Computed values

Q: What does TM give for In2SbTe [P4/mmm]?
A: The V/N is 27.9 A^3/atom.

Q: What does r2SCAN meta-GGA give for RbK2Ag3Sb2 (rubidium potassium silver antimonide) [R-3m]?
A: The V/N is 31.8 A^3/atom.

Q: What does r2SCAN meta-GGA give for Ga7P5As2 [R3m]?
A: The V/N is 20.9 A^3/atom.

Task: estimate the DFT-LDA result for intermetallic TiRhCu2 [P4/nmm].
Answer: V/N 12.7 A^3/atom

Q: What does r2SCAN+rVV10 give for ZrMoSi6 (zirconium molybdenum silicide) [P4/mmm]?
A: The V/N is 14.6 A^3/atom.

Q: What does GFN1-xTB (tight binding) give for InGa3P2As2 [R3m]?
A: The V/N is 23.6 A^3/atom.

Task: estimate the MACE-MPA-0 (machine-learned potential) result for Pd3Ag [Pm-3m].
Answer: V/N 16.0 A^3/atom

In the lab, Zn (P63/mmc) shows a volume of 15.21 Å³/atom (diffraction).
Task: estimate the HSE06 hybrid DFT result for Zn [C2/m].
Answer: V/N 15.3 A^3/atom

Task: estimate the PET-OMat-S+D3(BJ) (machine-learned potential) result for ZrS2 (zirconium sulfide) [C2/m].
Answer: V/N 22.0 A^3/atom

Task: estimate the r2SCAN meta-GGA result for intermetallic NbWMoFe [Imm2].
Answer: V/N 15.3 A^3/atom

Experiment gives GaAsO4 (P3121) a volume of 13.61 Å³/atom (173 K, diffraction).
Q: What does DFT-LDA give for GaAsO4 [I-4]?
A: The V/N is 15.6 A^3/atom.

Task: estimate the r2SCAN meta-GGA result for intermetallic TaW5Ti2 [I4/mmm].
Answer: V/N 16.1 A^3/atom

Task: estimate the r2SCAN-L result for SnSi2Ge3 [I-4m2] (+1% uniaxial strain along [001]).
Answer: V/N 23.9 A^3/atom

Task: estimate the DFT-LDA result for SrCaAuAg [F-43m].
Answer: V/N 24.2 A^3/atom

Q: What does r2SCAN+SOC give for CsZnTlF4 (cesium zinc thallium fluoride) [I4mm]?
A: The V/N is 18.2 A^3/atom.

Q: What does r2SCAN meta-GGA give for intermetallic Au2Cu2Sn [I4mm]?
A: The V/N is 16.4 A^3/atom.

Task: estimate the rMS-RPBEl result for Hf6PtAl2 [P-62m].
Answer: V/N 20.0 A^3/atom

Q: What does N12 give for Ge2TeS2 [Cc]?
A: The V/N is 35.6 A^3/atom.

Task: estimate the optB88-vdW result for AlB3Sb3As [Pm].
Answer: V/N 19.9 A^3/atom

Task: estimate the r2SCAN+rVV10 result for Hg3TeS2 [C2].
Answer: V/N 26.6 A^3/atom

Task: estimate the AM05+SOC result for Rb2CaMgAs2 (rubidium calcium magnesium arsenide) [P-4m2].
Answer: V/N 31.5 A^3/atom

Q: What does r2SCAN+rVV10 give for AlSi2HS [P3m1]?
A: The V/N is 19.3 A^3/atom.

Task: estimate the SCAN+rVV10 result for OsTlOCl4 [C2/m].
Answer: V/N 21.5 A^3/atom

Task: estimate the optB86b-vdW result for intermetallic MgHfPtZn [F-43m] (-1.5% biaxial strain in the (001) plane).
Answer: V/N 16.8 A^3/atom